First-principles data

We ran GGA-PBEsol on Al2B2PSbAs2 (No. 1) (remark: doubtful: it relaxed to a cell whose proportions differ from the given one's by over 8%) and found that its mean atomic volume is 18.5 Å^3/atom.

When Al5CuRu4 (No. 83) is calculated with r²SCAN, the mean atomic volume is 13.2 Å^3/atom.

We ran GGA-PBEsol on layered perovskite strontium pyroniobate (No. 36) and found that its mean atomic volume is 13.7 Å^3/atom. In experiments on it, the volume is 13.58 Å³/atom (diffraction).

We ran r²SCAN on Sn5GeSi6C4 (Fmm2) and found that its mean atomic volume is 18.7 Å^3/atom.

We ran HSE on SrCa3Au2P2 (Cm) and found that its mean atomic volume is 28.8 Å^3/atom.

When Cu2SiTe3 (No. 8) is calculated with GGA-PBEsol, the mean atomic volume is 25.7 Å^3/atom.

When Pb4Ag3LiTe4F4 (No. 121) is calculated with HSE, the mean atomic volume is 22.6 Å^3/atom.

We ran MACE-MPA-0 (machine-learned potential) on AlCr (No. 74) and found that its mean atomic volume is 13.2 Å^3/atom.

When LiAgCdGeSe3Te (P1) is calculated with PET-OMat-S (machine-learned potential), the mean atomic volume is 27.7 Å^3/atom.

When Ga4In3ScO12 (No. 12) is calculated with GGA-PBEsol, the mean atomic volume is 11.4 Å^3/atom.

When ReBa3O6 (No. 87) is calculated with MACE-MPA-0 (machine-learned potential), the mean atomic volume is 17.4 Å^3/atom.

We ran GGA-PBEsol on BiLa2SbO8 (No. 5) and found that its mean atomic volume is 14.2 Å^3/atom.

When Ni3Nb (No. 194) is calculated with GGA-PBEsol, the mean atomic volume is 11.9 Å^3/atom. In the lab, Ni3Nb (Pmmn) shows a volume of 12.32 Å³/atom (diffraction).

When Hf2PtPb (P4/mmm) is calculated with r²SCAN, the mean atomic volume is 19.9 Å^3/atom.

We ran GGA-PBEsol on Zr2PtGeSi (C2/m) and found that its mean atomic volume is 17.1 Å^3/atom.

We ran GGA-PBEsol on In2Cu2Mg3 (No. 10) and found that its mean atomic volume is 18.6 Å^3/atom.

We ran vdW-DF2 on Ni2CoW2Si4 (No. 44) and found that its mean atomic volume is 15.3 Å^3/atom.

We ran r²SCAN on CdAgCsTe2 (No. 119) and found that its mean atomic volume is 34.4 Å^3/atom.

We ran GGA-PBEsol on Ga5Sc3N8 (No. 119) and found that its mean atomic volume is 12.4 Å^3/atom.

When SnHf4C2Se (No. 187) is calculated with PET-OMat-S (machine-learned potential), the mean atomic volume is 16.8 Å^3/atom.

When Al10Ni4LuGd (No. 12) is calculated with SevenNet-l3i5 (machine-learned potential), the mean atomic volume is 16.3 Å^3/atom.

We ran GGA-PBEsol on Ru8SiGe3 (Pm) and found that its mean atomic volume is 13.4 Å^3/atom.

When Pd2S3 (No. 59) is calculated with vdW-DF-cx, the mean atomic volume is 20.9 Å^3/atom.

When SnCoHf2 (No. 11) is calculated with PET-OMat-S (machine-learned potential), the mean atomic volume is 19.5 Å^3/atom.